DFT results

Measurements on Bi2OS2 (P4/nmm) find an optical gap of 0.99 eV (from a Tauc plot that assumes a direct transition, at an unstated temperature, by diffuse reflectance, on a powder). When a Te-on-S substitution (Te<sub>S</sub>) (4-fold site) in Bi<sub>2</sub>OS<sub>2</sub> (P4/nmm) (25% Te substitution) is calculated with N12-SX (remark: doubtful), the computed largest E<sub>g</sub> near the Fermi energy is 0.910 eV and the computed electronic gap between occupied and empty levels is 0.910 eV. When undoped Zn2TiO4 (cubic inverse spinel, Fd-3m) is measured, the optical gap is 3.56 eV (direct Tauc plot, phase assigned within multiphase powder, diffuse reflectance Tauc plot). When a Fe-on-Ti substitution (Fe<sub>Ti</sub>) in tetragonal Zn<sub>2</sub>TiO<sub>4</sub> (1 out of 4) is calculated with DD-r2SCANH, the computed largest E<sub>g</sub> near the Fermi energy is 3.148 eV, the computed electronic gap between occupied and empty levels is 3.148 eV, the M<sub>tot</sub> per cell is 2 Bohr magnetons and the largest local spin magnetic moment μ<sub>spin</sub> is 2.023 Bohr magnetons.